When NbReS2Se2 (P-6m2, No. 187) is calculated with rev-vdW-DF2, the volume is 19.8 Å³/atom.

When InGa3S4 (P3m1) is calculated with DFT-LDA (remark: doubtful: it includes the strain energy of another functional's geometry), the formation energy is -0.71 eV/atom.

We ran DFT (PBEsol) on Hg3ZnSe2TeS (Pm) (-1% biaxial strain in the (001) plane) and found that its volume is 27.4 Å³/atom.

We ran MACE-MPA-0 (machine-learned potential) on B-type Y2O3 and found that its elastic Debye temperature is 470.8 K. In the lab, Y2O3 (cubic, Ia-3) shows a Debye temperature of 465 K (single crystal).

When In3Al3P3Sb2As (Pmm2) is calculated with SCAN (remark: doubtful: the gap is so narrow that the bands may be crossed or inverted), the theoretical band gap is 0.03 eV.

When ZrSnS2Se2 (C2) (-3% uniaxial strain along [010]) is calculated with PBE0@PBE, the theoretical smallest direct gap is 2.829 eV.

We ran r2SCAN meta-GGA on Sr2ZrSnO6 (P4/mmm, No. 123) (remark: doubtful: it includes the strain energy of another functional's geometry) and found that its formation energy is -3.07 eV/atom.

We ran rev-vdW-DF2 on AlB7P8 (Pmm2, No. 25) (remark: doubtful: the gap is so narrow that the bands may be inverted) and found that its hole mass (harmonic mean over directions) is 0.445 m_e.

When 2H-BaMnO3 (P63/mmc, No. 194) is calculated with PBEsol+U, the volume is 13.5 Å³/atom. In experiments on it, the volume is 13.54 Å³/atom (diffraction).

We ran PBE+U on Sr2Mn2O5 (Pbam) (-0.75% biaxial strain in the (010) plane) (remark: not the ground state) and found that its largest spin moment on one atom is 3.802 μB. In experiments on Sr2Mn2O5 (Pbam), the ordered moment is 3.44 μB (for Mn, at 20 K, by neutron diffraction, on a powder).

When InAsO4 (Cmmm, No. 65) is calculated with DFT (PBEsol), the volume is 11.1 Å³/atom.

When Mo5B2Si T2 phase (at 10 GPa) is calculated with DFT (PBEsol), the volume is 12.0 Å³/atom. When Mo5B2Si (I4/mcm) at ambient pressure is measured, the volume is 12.46 Å³/atom (diffraction).